Simulation summary

Crystal & Space group & Case & Functional & Remark & Result & experiment \\
\hline
zinc-blende AlN & - & at 6 GPa & r2SCAN & - & atomic volume 10.1 Å³ per atom & AlN (P63mc) at ambient pressure: volume = 10.43 Å³/atom (diffraction) \\
orthorhombic C₈H₁₀ & Pbca & -4.5% biaxial strain in the (100) plane & PET-OMat-S+D3(BJ) (machine-learned potential) & doubtful: it relaxed to a cell whose proportions differ from the given one's by over 8%; without LO-TO splitting & highest optical phonon frequency at Γ 3362 cm-1 & - \\
orthorhombic YAuOS & Cmme & +2% biaxial strain in the (001) plane & PET-OMat-S+D3(BJ) (machine-learned potential) & - & E(ε) − E(0) 7.005 meV/atom; average in-plane normal stress (+ tensile, − compressive) 3.060 GPa & - \\
rhombohedral AlB₆N₇ & R3 & - & PET-OMat-S (machine-learned potential) & - & minimum optical phonon frequency ω_min at the Γ point (imaginary modes negative) 195.8 cm-1 & - \\
monoclinic Ti₂Hf₂O₇ & C2/m & - & r2SCAN & - & average of the 6 shortest interatomic distances from the Ti site 2.117 angstrom & - \\
orthorhombic Hf₂Co₂Zn & Immm & - & r2SCAN & - & a 4.012 angstrom; lattice parameter b 5.166 angstrom; density 11.84 g/cm3; nearest-neighbor distance averaged over all atoms 2.442 angstrom & - \\
trigonal BaLuP₂O₈ & P3̄m1 & - & PET-OMat-S (machine-learned potential) & - & atomic volume 16.1 Å³ per atom & - \\
trigonal NiCoAl₄ & P3m1 & - & r2SCAN & - & optical reflectivity at a wavelength of 589 nm 64.33 %; index of refraction at 589 nm 2.484; 589 nm extinction coefficient 3.964; index of refraction at 193 nm 0.785; 193 nm extinction coefficient 2.340 & - \\
rhombohedral Nb₂Co₃Cu & R3̄m & - & r2SCAN & - & DOS within ~0.2 eV of EF 1.235 states/eV per atom; polycrystalline shear modulus in the Voigt-Reuss-Hill approximation 109.5 GPa; E_VRH 284.6 GPa; single-crystal elastic constant C11 406.4 GPa; single-crystal elastic constant C12 149.7 GPa; single-crystal elastic constant C13 155.2 GPa & - \\
Au8Ag & I4/mmm & - & EAM (force field) & without LO-TO splitting & highest optical phonon frequency at Γ 135 cm-1 & - \\
monoclinic C₂₈H₁₀F₈Se₄ & P2₁/c & - & r²SCAN+D3(BJ)+SOC & - & formation energy -0.24 eV per atom & - \\
trigonal GeSc₄STe₆ & P3̄m1 & - & HSE06 & - & computed electronic band gap 0.62 eV & - \\
BaZn2Bi2 & P-3m1 & - & vdW-DF-cx & - & DOS within ~0.2 eV of EF 0.086 states/eV per atom & - \\
tetragonal Ti₂GeSiO₈ & I4̄ & on the lattice of Zr2GeSiO8 & PBEsol & doubtful & hole eff. mass (directional harmonic avg.) 1.771 m₀ & - \\
Ca2SrUO6 & R-3 & - & DD-r²SCANH & - & computed Eg^dir 5.390 eV & - \\
monoclinic C₈H₁₀N₂ & P2₁/c & - & PBEsol+D3(BJ) & - & me* 1.63 m₀ & - \\
orthorhombic Y₂TiFe₃Ge₄ & C222 & - & MACE-MPA-0 (machine-learned potential) & - & formation energy -0.52 eV per atom & - \\
orthorhombic Cd₃MgS₂Te₂ & Pmm2 & +1.6% biaxial strain in the (100) plane & PBEsol & - & atomic volume 29.2 Å³ per atom & - \\
monoclinic C₂₆H₁₆O₂ & P2₁/c & - & r²SCAN+D3(BJ) & - & me* 1.36 m₀ & - \\
tetragonal Zr₄MoCo & I422 & - & r2SCAN & - & optical reflectivity at a wavelength of 589 nm 61.82 %; index of refraction at 589 nm 3.203; 589 nm extinction coefficient 3.987; index of refraction at 193 nm 1.072; 193 nm extinction coefficient 2.426 & - \\
orthorhombic K₂BaIrO₅ & Immm & +1% biaxial strain in the (001) plane & PBEsol & - & atomic volume 15.8 Å³ per atom & - \\
C12H4N4S3 & Pna21 & at 3 GPa & HSE06+D3(BJ) & - & computed Eg^dir 1.794 eV & - \\
trigonal Ga₅Al₃Se₇S & P3m1 & - & PET-OMat-S+D3(BJ) (machine-learned potential) & - & single-crystal elastic constant C44 8.85 GPa; VRH Poisson's ratio 0.243 & - \\
monoclinic BeAs₂ & C2/c & +0.8% biaxial strain in the (001) plane & HSE06 & - & computed electronic band gap 1.05 eV & - \\